Be8S3Se5 (space group I-4m2, No. 119) by PBEsol -> highest zone-center phonon frequency of the computed cell 634.6 cm⁻¹, mixing energy relative to BeSe and BeS in the F-43m structure 14.45 meV/atom
F4KNa3 (space group Pm-3m, No. 221) by PBEsol -> highest zone-center phonon frequency of the computed cell 359.8 cm⁻¹, mixing energy relative to NaF and KF in the Fm-3m structure 68.22 meV/atom
AlBN2 (space group Pmc21, No. 26) by PBEsol -> highest zone-center phonon frequency of the computed cell 1007 cm⁻¹, mixing energy relative to AlN and BN in the P63mc structure 244.4 meV/atom
K5Na3O4 (space group P-43m, No. 215) by PBEsol -> highest zone-center phonon frequency of the computed cell 350.1 cm⁻¹
CuAu-I AlAs2Ga by GFN1-xTB (tight binding) -> highest zone-center phonon frequency of the computed cell 328.4 cm⁻¹
Au4BiPb (space group F-43m, No. 216) by SevenNet-0 (machine-learned potential) -> highest zone-center phonon frequency of the computed cell 159.0 cm⁻¹, mixing energy relative to Au2Pb and Au2Bi in the Fd-3m structure -0.015 meV/atom
AlInP2 (space group P-4m2, No. 115) by PBEsol -> highest zone-center phonon frequency of the computed cell 412.2 cm⁻¹, mixing energy relative to InP and AlP in the F-43m structure 10.75 meV/atom
LiNa3O2 (space group Pn-3m, No. 224) by PET-OMAD-S (machine-learned potential) -> highest zone-center phonon frequency of the computed cell 393.2 cm⁻¹
AlBP2 (space group P-4m2, No. 115) by PBEsol -> highest zone-center phonon frequency of the computed cell 665.8 cm⁻¹
L12 Pt3Zn (space group Pm-3m) by PBEsol -> highest zone-center phonon frequency of the computed cell 220.5 cm⁻¹, Poisson's ratio (Hill) 0.346, aggregate compressional wave velocity V_P 4.406 km s⁻¹, shear sound speed (polycrystalline) 2.136 km s⁻¹, Θ_D (elastic) 292.8 K
Ag by PBEsol -> highest zone-center phonon frequency of the computed cell 175.7 cm⁻¹, Poisson's ratio (Hill) 0.358, aggregate compressional wave velocity V_P 3.964 km s⁻¹, shear sound speed (polycrystalline) 1.864 km s⁻¹, Θ_D (elastic) 244.8 K; vs experiment: Poisson's ratio 0.367 (293 K, isotropic aggregate), longitudinal speed of sound 3704 m/s (isotropic, derived from tabulated elastic moduli), transverse speed of sound 1.59 km/s (polycrystal, 293 K), Debye temperature 225 K (compiled low-temperature limit)
PbSiO4 (space group I41md) by PBEsol -> highest zone-center phonon frequency of the computed cell 792.6 cm⁻¹